Calculations on chalcopyrite ZnGeP2 (I-42d) (on the r2SCAN structure) with DD-r2SCANH with spin-orbit coupling yield a computed bandgap energy of 1.9 eV. In the lab, it shows a band gap of 2.2 eV.

Calculations on Bi4GeTe7 (P-3m1, no. 164) with HSE06 yield a computed bandgap energy of 1.2 eV. Experimentally, Bi4GeTe7 (P-3m1) has a band gap of 0.21 eV (powder, temperature dependence of resistivity in the intrinsic region).

Calculations on LiSrAl3N4 (strontium lithium aluminum nitride) (P-1, no. 2) (using the r²SCAN-relaxed structure) with r2SCAN with spin-orbit coupling yield a computed bandgap energy of 3.5 eV. In experiments on LiSrAl3N4 (P-1), the optical gap is 4.7 eV.

Calculations on KBiSe2 (R-3m) (on the r2SCAN+rVV10 structure) with G0W0@r2SCAN yield a computed bandgap energy of 2.0 eV. Measurements on it find a band gap of 1.09 eV (powder, diffuse reflectance).

With evGW0, we obtain for perovskite barium zirconium trisulfide (based on the r²SCAN-rVV10 crystal structure) a computed bandgap energy of 2.2 eV. When it is measured, the band gap is 1.92 eV (single crystal, 295 K, band-to-band photoluminescence).

With PBE0, we obtain for M'-type yttrium orthotantalate (using the r²SCAN-relaxed structure) a computed bandgap energy of 6.5 eV. As measured, YTaO4 (P2/c) has an optical gap of 5.1 eV (at an unstated temperature, from absorption and luminescence, on a powder).

With r2SCAN0, we obtain for Bi7O5F11 (C2, no. 5) (using the r²SCAN-relaxed structure) (remark: it relaxed far from the starting structure) a computed bandgap energy of 6.4 eV. In experiments on it, the band gap is 4.05 eV (UV-vis diffuse reflectance).

Calculations on marcasite-type osmium diphosphide (Pnnm, no. 58) with HSEsol yield a computed bandgap energy of 1.4 eV. As measured, OsP2 (Pnnm) has an optical gap of 1.2 eV (at 300 K, by optical reflectance, on a polycrystal).

Calculations on Tl2Te3 (dithallium tritelluride) (Cc, no. 9) (based on the r²SCAN-rVV10 crystal structure) with GLLB-SC yield a computed bandgap energy of 0.8 eV. Measurements on Tl2Te3 (C2/c) find a band gap of 0.7 eV.

With HSEsol, we obtain for natisite-type TiLi2GeO5 a computed bandgap energy of 5.6 eV.

With r2SCANh, we obtain for NaMgF3 (sodium magnesium trifluoride) (Pnma, no. 62) a computed bandgap energy of 9.2 eV.

Calculations on In2BP3O12 (P63/m) with r2SCAN yield a computed bandgap energy of 4.9 eV.

Calculations on SrMgSnSe4 (strontium magnesium tin selenide) (Fdd2, no. 43) with B3LYP yield a computed bandgap energy of 3.0 eV. Experimentally, SrMgSnSe4 (orthorhombic) has a band gap of 1.8 eV.

With HSE06, we obtain for CoCO3 (R-3c) a computed bandgap energy of 4.4 eV.

Calculations on VMoO5 (P4/n) with HSEsol yield a computed bandgap energy of 3.0 eV. In experiments on it, the optical gap is 0.9 eV (direct allowed plot, lower of two edges, photoacoustic spectroscopy).

Calculations on α-trilithium nitride with HSE06 yield a computed bandgap energy of 2.0 eV. When Li3N (P6/mmm) is measured, the band gap is 2.2 eV (300 K).

With G0W0@PBE, we obtain for delafossite AgInO2 (R-3m) (on the r2SCAN structure) a computed bandgap energy of 1.6 eV. When AgInO2 (R-3m) is measured, the band gap is 2.05 eV (3-layer polytype, powder, diffuse reflectance).

With rev-vdW-DF2, we obtain for zircon-type holmium vanadate (remark: 4f levels left out) a computed bandgap energy of 2.9 eV. In the lab, it shows a band gap of 3.79 eV (optical absorption).

With r2SCAN+D4, we obtain for alpha-bismuth orthotantalate a computed bandgap energy of 3.5 eV. When BiTaO4 (P-1) is measured, the band gap is 2.77 eV (powder, UV-visible diffuse reflectance).

Calculations on Zn2Mo3O8 (zinc molybdenum oxide) (P6_3mc, no. 186) (at the r2SCAN+U geometry) with an optimally tuned hybrid with spin-orbit coupling yield a computed bandgap energy of 3.0 eV. Experiment gives it a band gap of 1.75 eV (polar hexagonal A2Mo3O8 (kamiokite type), single crystal, optical transmittance).

Calculations on baghdadite (ZrCa3Si2O9) with LDA yield a computed bandgap energy of 4.7 eV.

Calculations on calcite-type gallium orthoborate (using the r²SCAN-relaxed structure) with PBE0 yield a computed bandgap energy of 7.0 eV.

Calculations on antifluorite dipotassium telluride with HSEsol yield a computed bandgap energy of 2.9 eV.

Calculations on CuFeSe2 (P-42m) (on the r2SCAN structure) with HSE06 yield a computed bandgap energy of 1.6 eV.